DFT results

Ru3Ir(100) [Pmmn, No. 59], 4.3 Å thick film by HSE06 → calculated VBM–CBM gap 0.00 eV
mitrofanovite Pt3Te4 [R-3m], (11-20) surface, 4.0 Å film by MS-B86bl → calculated VBM–CBM gap 0.00 eV [experiment: bulk Pt3Te4 (trigonal layered mitrofanovite, R-3m): band gap = 0 eV (metallic, no gap)]
SrScHfPt2(100) [I-4m2, No. 119], 4.5 Å thick film by rev-vdW-DF2 → calculated VBM–CBM gap 0.00 eV
SrPbSSe [R3m, No. 160] by LC-ωPBE → calculated VBM–CBM gap 6.50 eV
TlMnCl3(001) [Pnma, No. 62], 14.4 Å thick film by HSE12s → calculated VBM–CBM gap 3.77 eV
BaAgP [P63/mmc, No. 194] by HSE06 → calculated VBM–CBM gap 0.77 eV
Hf2NbC3(001) [I4/mmm, No. 139], 20.4 Å thick film by PBEsol → calculated VBM–CBM gap 0.00 eV
SnGeBi2Se5(010) [Cm, No. 8], 11.6 Å thick film by optB86b-vdW → calculated VBM–CBM gap 0.95 eV
ScPt2Ge [Cmcm, No. 63] by HSE06 → calculated VBM–CBM gap 0.00 eV
Rb5CuSb2 [R-3m] by AM05 → calculated VBM–CBM gap 0.65 eV
ZrSiSe4 [I41/a, No. 88] by HSE06 → calculated VBM–CBM gap 0.45 eV
Nb2CSe2 [R-3m, No. 166], 2D form, 3L by r2SCAN+rVV10 → calculated VBM–CBM gap 0.00 eV
MgSc4PdCu2(11-20) [R-3m, No. 166], 7.0 Å thick film by HSE06 → calculated VBM–CBM gap 0.00 eV
EuHg3 [P63/mmc], (0001) surface, 7.6 Å film by HSE06 (remark: not the ground state) → calculated VBM–CBM gap 0.00 eV
SrMgGe3 [Cmcm, No. 63] by HSE06 → calculated VBM–CBM gap 0.00 eV
NaHF2 [Pnnm] by HSE06 → calculated VBM–CBM gap 9.34 eV
CoCr2Se4 [C2/m, No. 12] by r²SCAN → calculated VBM–CBM gap 0.00 eV
Al6P5Sb(100) [C2, No. 5], 5.9 Å thick film by HISS → calculated VBM–CBM gap 0.96 eV
chalcopyrite CdSiSb2 by HSE06 → calculated VBM–CBM gap 0.88 eV
Mn2Co4AlSi [C2/m, No. 12] by HSE06 → calculated VBM–CBM gap 0.00 eV
hexagonal La2O3 [P-3m1] by HISS+SOC → calculated VBM–CBM gap 5.92 eV [experiment: band gap = 5.5 eV]
ordered WS1.5Se0.5 [P2/m, No. 10] by DD-r2SCANH → calculated VBM–CBM gap 1.44 eV
Rb4Na2BiAs [C2/m, No. 12] by HSE06 → calculated VBM–CBM gap 0.48 eV
ordered TaW0.8Mo0.2 [P4/mmm, No. 123] by PBEsol → calculated VBM–CBM gap 0.00 eV
TaNbVW(110) [F-43m, No. 216], 11.2 Å thick film by HSE06 → calculated VBM–CBM gap 0.00 eV
SrAs2O6 [P63/mcm] by HSE03 → calculated VBM–CBM gap 5.43 eV
La2Au2Ga [P4/mbm], (100) surface, 11.8 Å film by PBEsol → calculated VBM–CBM gap 0.00 eV
Li2TlICl2 [I-42m, No. 121] by HSE06 → calculated VBM–CBM gap 3.95 eV
SrGe2I6 [C2/m], sheet, 2 layers by HSE12 → calculated VBM–CBM gap 3.26 eV
Sr2CaGa2P4 [P1, No. 1] by LDA → calculated VBM–CBM gap 0.94 eV
Zr3Pt3ZnAl2, (010) film, about 12 Å thick ({10-10} on the underlying hexagonal axes), with Cu for the outermost Pt by HSE06 → calculated VBM–CBM gap 0.00 eV
Mn6Co5Ni [Immm, No. 71] by PBEsol → calculated VBM–CBM gap 0.00 eV